With LDA, we obtain for M-O4TaY a calculated bandgap energy of 4.0 eV. As measured, it has an optical gap of 5.0 eV (single crystal, absorption edge from Tauc plots of polarized transmittance). With HSE06@PBE, we obtain for the (100) surface of KO3Cl in Pnma (6.9 Å film) a calculated bandgap energy of 6.9 eV. In the lab, bulk KO3Cl (P21/m) shows a band gap of 8.0 eV (reflection and photoemission yield spectra). With PBE, we obtain for the ordered Mg0.5Zn0.5S0.5Se0.5(11-20) surface in P3m1 (6.1 Å thick) a calculated bandgap energy of 2.7 eV. Calculations on PbS2Sn in P4/mmm with LDA (VWN) yield a calculated bandgap energy of 0.0 eV. In the lab, PbS2Sn (Pnma) shows an optical gap of 1.05 eV. With PBE0@PBE, we obtain for the θ-Al2O3(100) surface in C2/m (11.6 Å thick) a calculated bandgap energy of 6.8 eV. In the lab, bulk Al2O3 (θ, C2/m) shows a band gap of 7.4 eV. With revPBE+D3(BJ), we obtain for BiSbTe3 in P2/m (remark: doubtful: the gap is so narrow that the bands may be crossed or inverted) a calculated bandgap energy of 0.1 eV. Calculations on BiCdClS2 in Pnma with HSE06@PBE yield a calculated bandgap energy of 2.9 eV. Calculations on a 2D form of Ga6S2Se3Te in Cm (2-layer) with LDA yield a calculated bandgap energy of 1.4 eV.